Simulation summary

PBEsol+DMFT at 600 K, paramagnetic predicts that HfTi3N4 (R-3m) (double counting: following, bands: pbesol, kelvin: 600) has a gap in the paramagnetic DMFT spectral function of 0.0 eV, a DMFT mass renormalization of 1.18, a Sommerfeld coefficient γ per formula unit from DMFT of 8.1 mJ/(mol K²), a long-lived local magnetic moment (DMFT) of 0.10 Bohr magnetons and an instantaneous local moment (DFT+DMFT) of 1.431 Bohr magnetons.
DFT (r2SCAN) gives a (1 0 3)-oriented surface of ReRh2Pt2 intermetallic (I4/mmm) a surface formation energy of 2.3 J m⁻².
DFT (r2SCAN) predicts that ZrSi2-type HfSi2 has a net spin moment of 0.0 μB per atom.
DFT (r2SCAN) gives Sr3BO3P (P63/mmc) a ρ_calc of 3.83 g/cm3, an energy above the lowest-energy combination of other phases of -44 meV per atom and a cohesive energy of 5.51 eV per atom.
DFT (r2SCAN) gives PbZr2C MAX phase a ratio of the DOS at EF to the average DOS on the fuller side of 0.804 and an average density of states on the fuller side of 0.51 per eV per atom.
hybrid DFT (HSE06) gives the cesium dysprosium copper sulfide CsDy2Cu3S5 (Cmcm) (remark: 4f levels left out) a theoretical smallest direct gap of 2.41 eV.
DFT (r2SCAN) predicts that a (1 3 0)-oriented surface of calcium nickel oxide CaNi2O4 (Cmcm) has a surface formation energy of 0.7 J m⁻².
DFT (r2SCAN) gives the (2-10) surface of Fe2Co13 (P-1) a vacuum work function of 5.1 eV.
hybrid DFT (HSE06) gives CaB4O6F2 (P-1) a theoretical E_gap of 7.9 eV.
PBEsol+DMFT at 600 K predicts that the scandium tantalum nitride Sc3TaN4 (Cmmm) has a magnetic-ion share of the DMFT DOS at the gap edge where that share is smaller (0 if gapless or if a wide band sets the gap) of 0.00 %.
an optimally tuned hybrid (PBE-based) predicts that the calcium aluminum antimonide Ca5Al2Sb6 (Pbam) has a tuned amount of Fock exchange in the short range of 31.4 % and a ⟨r²⟩ − ⟨r⟩² of the Wannier function used for tuning of 3.94 Å².
hybrid DFT (HSE06) predicts that SrMg2P2O8 (P-3) has a theoretical smallest direct gap of 6.69 eV.
DFT (r2SCAN) gives a (2 0 1)-oriented surface of TmNiGa intermetallic (Pnma) (ISPIN = 1) a vacuum work function of 3.6 eV.
hybrid DFT (HSE06) gives the cesium calcium iodide Cs2Ca3I8 (C2/m) a theoretical smallest direct gap of 4.97 eV.
r²SCAN+rVV10 gives the PbI2Cl2 (1 0 0) surface (C2/c) a surface formation energy of 0.1 J m⁻².
DFT (r2SCAN) predicts that Y2TeSe (R3m) has a G-modulus of 42 GPa and a modulus of elasticity of 106 GPa.
r²SCAN+U predicts that double perovskite WMgBa2O6 (Fm-3m) has a ρ_calc of 7.19 g/cm3 and an energy above the lowest-energy combination of other phases of -54 meV per atom.
DFT (r2SCAN) predicts that NaNiSn intermetallic (Pnma) has a net spin moment of 0.0 μB per atom.
DFT (r2SCAN) gives the magnesium phosphide Mg3P2 (P-3m1) an atomic volume of 19 Å^3/atom. Experiment gives Mg3P2 (Pn-3m) a volume of 20.75 Å³/atom (diffraction).
hybrid DFT (HSE06) gives the thallium protactinium fluoride Tl3PaF8 (Pm-3m) a theoretical E_gap of 4.4 eV.
DFT (r2SCAN) predicts that the molybdenum cobalt phosphide MoCoP (Pnma) has a G-modulus of 131 GPa and a modulus of elasticity of 339 GPa.
r²SCAN+rVV10 predicts that the RaSbO2I (1 3 1) surface (Cmcm) has a surface formation energy of 0.5 J m⁻².
the RPA on the volume (on r²SCAN's orbitals) gives ordered Mg0.5Cd0.5SiP2 (I-4) a RPA equilibrium volume of 20.88 Å^3/atom.
DFT (r2SCAN) predicts that ZnCu2SiTeSe3 (P1) has a ρ_calc of 5.42 g/cm3, an energy above the lowest-energy combination of other phases of 22 meV per atom and a cohesive energy of 3.39 eV per atom.